## trigonal tantalum heminitride (Ta$_2$N) [P$\bar{3}$1m]
optB86b-vdW on r2SCAN geometries results
ΔH$_f$: -1.03 eV/atom
measured: formation enthalpy = -270.7 kJ/mol (298.15 K, combustion bomb calorimetry)

## cubic zirconium monocarbide (ZrC) [Fm$\bar{3}$m]
RPBE on r2SCAN geometries results
ΔH$_f$ (against diamond): -0.92 eV/atom

## monoclinic cobalt diphosphide (CoP$_2$) [P2$_1$/c]
r2SCAN+rVV10//rev-vdW-DF2 results
remark: not checked against measurements
ΔH$_f$ (from solid Co and black phosphorus): -0.55 eV/atom

## monoclinic iridium diphosphide (IrP$_2$) [P2$_1$/c]
r2SCAN+rVV10//rev-vdW-DF2 results
remark: not checked against measurements
ΔH$_f$ (from solid Ir and black phosphorus): -0.83 eV/atom

## hexagonal rhodium monoboride
optB88-vdW//rev-vdW-DF2 results
remark: not checked against measurements
ΔH$_f$: -0.34 eV/atom

## Magnéli phase tetravanadium heptoxide
optB88-vdW//rev-vdW-DF2 results
remark: not checked against measurements; open d shells are described poorly without a U
ΔH$_f$: -2.60 eV/atom
measured: formation enthalpy = -2663.6 kJ/mol (298 K)

## orthorhombic tricobalt carbide (Co$_3$C) [Pnma]
rev-vdW-DF2 results
remark: not checked against measurements
ΔH$_f$: 0.10 eV/atom
measured: formation enthalpy = 3.95 kcal/mol (298 K)

## cubic zirconium mononitride (ZrN) [Fm$\bar{3}$m]
RPBE on rescaled r2SCAN geometries results
ΔH$_f$: -1.55 eV/atom
measured: formation enthalpy = -87 kcal/mol (298 K)